First-principles data

Formula; Space group; Case; experimental value; Functional; Remark; Result
BaAl2ZrO6; P4/mmm; -; -; PBEsol; -; calculated smallest valence-to-conduction band gap at the same k-point 2.097 eV
rhombohedral CdPSe3; R-3, no. 148; -; a = 6.512 Å (rhombohedral), density = 5.2 g/cm³ (rhombohedral, calculated from X-ray cell); r²SCAN+D3(BJ); -; "length of lattice vector a 6.518 Å; c 20.13 Å; mass density 5.117 g/cm3; avg. NN distance rNN 2.314 Å; minimum first-shell coordination distance d_min of Cd 2.815 Å; distance from cadmium to the furthest atom in its first coordination sphere 2.859 Å"
Si-III; -; -; density = 2.559 g/cm³ (Si-III (gamma), cubic, metastable, after pressure release), a = 6.636 Å (bc8); PBEsol; -; "mass density 2.590 g/cm3; avg. NN distance rNN 2.336 Å; length of lattice vector a 6.604 Å; closest interatomic contact involving silicon 2.336 Å"
rhombohedral Ni2CoFe4; R-3m, no. 166; -; -; SCAN; doubtful: it includes the strain energy of another functional's geometry; formation energy from the elements -0.10 eV per atom
cubic NbAu3Se4; P-43m, no. 215; -; -; PET-OMAD-S (machine-learned potential); -; B0 36 GPa
Zr4Cu4HgGe; Cmmm; +1% biaxial strain in the (010) plane; -; PBEsol; -; "distance from zirconium to the furthest atom in its first coordination sphere 3.232 Å; strain perpendicular to the (010) plane -0.884 %"
pyrochlore-type In2Si2O7; -; at the lattice parameters of In2Ge2O7; -; r2SCAN; -; directional harmonic mean hole mass ⟨1/mh*⟩⁻¹ 1.788 mₑ
tetragonal Zn4GeSiO8; I-4, no. 82; under uniaxial strain of -1% in the [110] direction; -; MACE-MPA-0+D3(BJ) (machine-learned potential); -; "strain-induced change in total energy 0.367 meV per atom; uniaxial stress σ (positive in tension) -0.976 GPa"
MgSn3Cd2O6; P4mm; -; -; LDA; -; calculated smallest valence-to-conduction band gap at the same k-point 0.866 eV
tetragonal Nb2SnSrO6; P4/mmm, no. 123; -; -; PW91; -; near-Fermi-level density of states (DOS, window half-width ≈ 0.2 eV) 0.346 states/eV per atom
OsSb2; Pnnm; -2% uniaxial strain along [100]; unstrained OsSb2 (Pnnm): band gap = 0.21 eV (powder, 298 K, diffuse reflectance); PBEsol; -; calculated VBM–CBM gap 0.38 eV
orthorhombic Hf2GeNbO8; Amm2, no. 38; at the lattice parameters of Hf2ZrNbO8; -; PW91; -; calculated VBM–CBM gap 0.00 eV